First-principles data

According to PBEsol, Reuss's bound at 300 K, TbNi2Sn [Fm-3m] has a PBEsol Reuss bulk modulus K$_{R}$ at 300 K of 117.7 GPa. At the PBEsol, Reuss's bound at 300 K level, Ge2 Sm1 Zn2 [I4/mmm] shows a PBEsol Reuss bulk modulus K$_{R}$ at 300 K of 79.6 GPa. At the PBEsol, Reuss's bound at 300 K level, Cu3Si5P8 [Pmm2] shows a PBEsol Reuss bulk modulus K$_{R}$ at 300 K of 101.7 GPa. At the PBEsol, Reuss's bound at 300 K level, δ-YH$_{2}$ shows a PBEsol Reuss bulk modulus K$_{R}$ at 300 K of 79 GPa. Experimentally, it has a bulk modulus of 86.4 GPa. According to PBEsol, Reuss's bound at 300 K, Zr3Nb2Si3C [P63/mcm] has a PBEsol Reuss bulk modulus K$_{R}$ at 300 K of 177 GPa. At the PBEsol, Reuss's bound at 300 K level, Ga4 Ho1 Na1 [P-6m2] shows a PBEsol Reuss bulk modulus K$_{R}$ at 300 K of 55 GPa. According to PBEsol, Reuss's bound at 300 K, ZnTb$_{2}$Sb$_{4}$ [P-4m2] has a PBEsol Reuss bulk modulus K$_{R}$ at 300 K of 61.6 GPa. According to PBEsol, Reuss's bound at 300 K, NiH [P6$_{3}$/mmc] has a PBEsol Reuss bulk modulus K$_{R}$ at 300 K of 197 GPa. Experimentally, NiH (gamma2, fcc metal lattice with octahedral H (rocksalt), Fm-3m) has a bulk modulus of 191 GPa (powder, 300 K, x-ray diffraction equation of state).